First-principles data

BaLiBi (P6₃/mmc), applied [0001]–[1-100] shear of +1.8% by sX-LDA => theoretical lowest direct bandgap 0.758 eV
Ti₆MoCu (Pmmm) by MACE-MPA-0 (machine-learned potential) => Hill shear modulus 44.76 GPa, aggregate Young's modulus Y (VRH) 119.4 GPa, Poisson's ratio (Voigt–Reuss–Hill average) 0.334, aggregate compressional wave velocity V_P 5.576 km s⁻¹, isotropic aggregate V_S 2.787 km s⁻¹, Debye temperature from elastic wave velocities 368.7 K
Zr₂VAg (P4/mmm) by r2SCAN meta-GGA => density 7.382 g/cm3, mean nearest-neighbour distance 2.881 angstrom, lattice parameter along the a axis 3.237 angstrom, c 7.326 angstrom, mean distance d_avg of the 8 nearest atoms from the V site 2.828 angstrom
NbSnS₂Se₂ (P-3m1) by PBEsol+DMFT => largest long-lived d-shell local moment in the paramagnetic state 0.203 μ_B, maximum instantaneous local moment of a d shell 1.714 μ_B, quasiparticle mass enhancement 1.156
NiAl₃ (nickel trialuminide) (Pmmm), biaxial ε_∥ = -1.6%, (010) plane by DFT (PBEsol) => density of states within about 0.2 eV of the Fermi energy 0.403 states/eV per atom, average Fermi velocity 7.321 10⁵ m/s, strain energy 4.538 meV/atom, average in-plane normal stress (+ tensile, − compressive) -3.604 GPa
Pb₂MgMoO₆ (C2/m) by DFT (PBEsol) => mean distance d_avg of the 12 nearest atoms from the Pb site 2.814 angstrom
NaCdBr3 (R-3) by r2SCAN meta-GGA => V/N 29.2 Å³ per atom
PbBr4 (C2/c), at 8 GPa by mBEEF (remark: doubtful) => effective mass of electrons 1.21 m_e
Li2NbVS4 (P-6m2) by DFT (PBEsol) => V/N 14.7 Å³ per atom
C18H10F3NO6S4 (P-1), at 1 GPa by PET-OMat-S+D3(BJ) (machine-learned potential) => V/N 10.9 Å³ per atom; vs measured: C18H10F3NO6S4 (P-1) at ambient pressure: volume 11.74 Å³/atom (300 K, diffraction)
CaZnCdTeO₆ (R3) by B3PW91 => theoretical lowest direct bandgap 3.904 eV, 50th-percentile optical transition energy 11.09 eV
IrCo₃Ni (Imm2) by rVV10 => V/N 11.9 Å³ per atom
F (fluorine) (R-3m), under 6 GPa by DFT-LDA => V/N 9.6 Å³ per atom
Ca2VCrF10 (P-1), at 6 GPa by DFT (PBEsol) => V/N 12.2 Å³ per atom
tetragonal scheelite lutetium niobate, biaxial ε_∥ = +1.6%, (001) plane by TM => theoretical band-gap energy 3.93 eV
cubic perovskite barium nickelate, fixed SrNiO₃ cell by HSE12s (remark: doubtful) => total magnetic moment per atom 0.00 μ_B/atom
NpPt (Cmcm), biaxial ε_∥ = +3%, (001) plane by PET-OMat-S (machine-learned potential) => V/N 22.9 Å³ per atom
Ni₂Se (Cmcm), +2% uniaxial strain parallel to [001] by PBEsol+DMFT => largest long-lived d-shell local moment in the paramagnetic state 0.169 μ_B, maximum instantaneous local moment of a d shell 1.039 μ_B, quasiparticle mass enhancement 1.587
Mg4Ge3Se5Te2 (R3m), -3% biaxial strain in the (0001) plane, other dimensions held by r2SCAN meta-GGA => effective mass of electrons 0.26 m_e
CaPbSn2O6 (Fm-3m) by r2SCAN meta-GGA => E − E(Pmm2) 22.27 meV/atom
In₂Ga₃P₅ (Imm2) by MACE-MPA-0 (machine-learned potential) => formation energy per atom -0.33 eV per atom
SnPdTe₃Se (P3m1), biaxial ε_∥ = +1.5%, (0001) plane by PBEsol+DMFT => largest long-lived d-shell local moment in the paramagnetic state 0.020 μ_B, maximum instantaneous local moment of a d shell 0.862 μ_B, quasiparticle mass enhancement 1.010
V₂PdAuS₄ (P312), +0.5% uniaxial strain parallel to [0001] by CHGNet 0.3.0 (machine-learned potential) => V/N 16.5 Å³ per atom
Ba₂InP₂ (Cmc2₁), +1.5% (001) biaxial strain, out-of-plane dimension fixed by DFT (PBEsol) (remark: doubtful) => density of states within about 0.2 eV of the Fermi energy 0.330 states/eV per atom